Computed values

intermetallic Hf4AgCu(100) surface in #12, 11.3 Å film
functional: DFT (PBEsol)
theoretical band-gap energy: 0.00 eV

beta-V2O5 in #11, two-dimensional (2D) nanosheet, 2 layers
functional: HSEsol
theoretical band-gap energy: 2.79 eV
experiment: bulk V2O5 (orthorhombic, Pmmn): band gap 2.24 eV (semiconducting state, below transition temperature)

WMoO6 in Pm, sheet, 1 layer
functional: DFT (PBE)
theoretical band-gap energy: 1.03 eV

BiSbS3 in #8
functional: HSE06+D3(BJ)
theoretical band-gap energy: 0.82 eV

orthorhombic MgGeN2(100) surface in #33, 5.5 Å film
functional: DFT (PBEsol)
theoretical band-gap energy: 1.54 eV
experiment: MgGeN2 (Pna21): band gap 4.28 eV (film, optical transmittance)

ScGaO3 (scandium gallium oxide) in #155
functional: MS2
theoretical band-gap energy: 4.22 eV

GeSiO4 in #65
functional: HSEsol
theoretical band-gap energy: 4.52 eV

MgSn2GeO4 in #6
functional: PBE0
theoretical band-gap energy: 2.53 eV

TaNbO5 (tantalum niobium oxide) in #11
functional: DFT (r2SCAN)
theoretical band-gap energy: 2.53 eV

As2Se3, sheet
functional: HSEsol
theoretical band-gap energy: 2.56 eV

AlP (aluminum phosphide) in #166, (0001) surface, 19.7 Å film
functional: hybrid DFT (HSE06)
theoretical band-gap energy: 0.00 eV
experiment: bulk AlP (zincblende, F-43m): band gap 2.45 eV (298 K, indirect)

intermetallic GaAl2, thin film exposing the (001) face, about 9 Å thick ({111} on the underlying cubic axes), with Sn for the outermost Al
functional: DFT (r2SCAN)
theoretical band-gap energy: 0.00 eV

In3PAs2(100) surface in #119, 8.5 Å film
functional: PBEsol+D3(BJ)
theoretical band-gap energy: 0.91 eV
experiment: bulk In3PAs2 (alloy, F-43m): band gap 0.7 eV (0 K, transmission edge and photoluminescence)

NaSbSeTe(11-20) surface in #160, 8.4 Å film
functional: HSE06@PBE
theoretical band-gap energy: 1.47 eV

Mo, thin film exposing the (111) face, about 13 Å thick, with In for the outermost Mo
functional: PW91
theoretical band-gap energy: 0.00 eV

germanane (GeH) in #164, two-dimensional (2D) nanosheet, 2 layers
functional: PBE0@PBE
theoretical band-gap energy: 2.60 eV